Simulation summary

We ran GGA-PBE on NiCu (space group Pmmn, No. 59) and found that its calculated band gap is 0.0 eV.
When hexagonal GeSb4Te7 (space group P-3m1) (+1.2% biaxial strain in the (0001) plane) is calculated with r²SCAN+rVV10, the calculated smallest direct gap is 0.331 eV.
We ran HSEsol on SiO2 (space group I-4) and found that its calculated smallest direct gap is 7.464 eV. As measured, SiO2 (P42/mnm) has an optical gap of 8.75 eV (single crystal, 290 K, optical absorption threshold).
When In3Ga5N8 (space group Pm, No. 6) (+0.5% biaxial strain parallel to (001)) is calculated with PW91, the volume is 14 Å³ per atom.
We ran r²SCAN0 on Na2VO3 (space group Cmc21, No. 36) and found that its calculated band gap is 4.1 eV.
When HoAuSn (space group F-43m, No. 216) (+3% biaxial strain parallel to (001)) is calculated with MACE-MPA-0 (machine-learned potential), the volume is 26 Å³ per atom. When unstrained HoAuSn (F-43m) is measured, the volume is 24.22 Å³/atom (diffraction).
When Ti3Se4Te2 (space group P-3m1, No. 164) is calculated with rev-vdW-DF2, the volume is 23 Å³ per atom.
We ran DFT-LDA on YScInN3 (space group P3m1, No. 156) and found that its mean electron mass is 0.45 electron masses.
When CoNi3 (space group R-3m, No. 166) ((0001) plane strained biaxially by +3%, remaining dimensions unchanged) is calculated with GGA-PBEsol, the density of states within about 0.2 eV of the Fermi level is 1.357 states/eV per atom, the mean Fermi velocity is 2.718 10⁵ m/s, the spin polarisation near the Fermi level is -75.41 %, the largest spin moment on one atom is 1.760 μB, the energy relative to the unstrained cell is 30.69 meV/atom and the mean in-plane stress, positive in tension is 14.17 GPa. Measurements on unstrained CoNi3 (alloy, Fm-3m) find an ordered moment of 1.9 μB (for Co, neutron diffuse scattering).
When NiMo2 (space group Fm-3m, No. 225) is calculated with GGA-PBEsol, the density of states within about 0.2 eV of the Fermi level is 1.269 states/eV per atom and the mean Fermi velocity is 3.647 10⁵ m/s.
When zincblende SnGe (6 GPa) is calculated with revPBE, the volume is 28 Å³ per atom.
We ran GGA-PBEsol on Heusler Co2MnSi (space group Fm-3m, No. 225) (shear strain of +4.5% between the [110] and [001] directions) and found that its mean distance to the nearest neighbour is 2.352 Å, its shortest distance from Si to its first shell of neighbours is 2.347 Å and its longest distance from Si to its first shell of neighbours is 2.468 Å.
We ran GGA-PBE on Mg2Zn3STe4 (space group Cm, No. 8) (remark: doubtful) and found that its hole mass (harmonic mean over directions) is 0.280 m_e.
We ran WC on NaLiS2 (space group P3m1, No. 156) ((0001) plane strained biaxially by +1.5%, remaining dimensions unchanged) and found that its mean electron mass is 0.54 electron masses.
When Eu2CrMnSb4 (space group Imm2, No. 44) is calculated with GGA-PBE (remark: doubtful), the net moment is 0.1 μB per atom.
We ran GGA-PBE on Ta5TiC6 (space group Cmmm) and found that its volume is 11 Å³ per atom.
We ran r2SCAN meta-GGA on MgCdSn2O6 (space group R3, No. 146) (+1.5% uniaxial deformation along [0001]) and found that its lattice constant a is 5.378 Å, its lattice constant c is 14.65 Å, its density is 6.384 g/cm³, its mean distance to the nearest neighbour is 2.071 Å, its shortest distance from O to its first shell of neighbours is 2.043 Å and its longest distance from O to its first shell of neighbours is 2.215 Å.
We ran GGA-PBEsol on K4ZnP2 (space group R-3m) (+4.5% biaxial strain in the (0001) plane) and found that its lowest optical phonon at the zone centre (negative if imaginary) is 44.05 cm⁻¹.
When BaSrZr2O6 (space group P4/mmm, No. 123) (1.5 GPa) is calculated with HSE06@PBE, the calculated band gap is 5.1 eV.
When Tb2CoAl (space group P63cm, No. 185) is calculated with GGA-PBE, the volume is 21 Å³ per atom.
When SnZr5N8 (space group F-43m) is calculated with PET-OMat-S (machine-learned potential), the bulk modulus is 186 GPa.
We ran r2SCAN meta-GGA on Nb2CSn MAX phase and found that its energy of formation is -0.5 eV per atom.
We ran PBE0@PBE on HfGeSi2O8 (space group I-4m2, No. 119) (-1.6% biaxial strain parallel to (001)) and found that its calculated band gap is 3.8 eV.
We ran rev-vdW-DF2 on B2NP (space group P-6m2, No. 187) and found that its energy of formation is 0.1 eV per atom.
When HfO2 (space group Pbca, No. 61) (+1.6% biaxial strain parallel to (001)) is calculated with GGA-PBE, the mean in-plane stress, positive in tension is 6.716 GPa.
We ran revPBE on Zn2BiNbN4 (space group Pm) (remark: doubtful: it includes the strain energy of another functional's geometry) and found that its energy of formation is 0.1 eV per atom.
When Sc2GaAl3N6 (space group Cm, No. 8) (+2% uniaxial deformation along [001]) is calculated with GGA-PBEsol (remark: doubtful), the hole mass (harmonic mean over directions) is 3.944 m_e.
When LiBiO2 (space group P4mm) is calculated with MACE-MPA-0+D3(BJ) (machine-learned potential), the lowest optical phonon at the zone centre (negative if imaginary) is 206.7 cm⁻¹.
We ran MACE-MPA-0+D3(BJ) (machine-learned potential) on Y3InN4 (space group C2/m, No. 12) (C2/m atomic arrangement with 46% mixed pairs) and found that its energy of formation is -1.4 eV per atom.
We ran r²SCAN+rVV10 on AlTaO4 (space group I41md, No. 109) and found that its calculated band gap is 3.2 eV.
We ran PET-OMat-S (machine-learned potential) on Li3Nb2Ir3B (space group R3m, No. 160) and found that its elastic constant C44 is 27.53 GPa.
We ran PBE+U on K2MnO2 (space group Ibam, No. 72) and found that its volume is 18 Å³ per atom.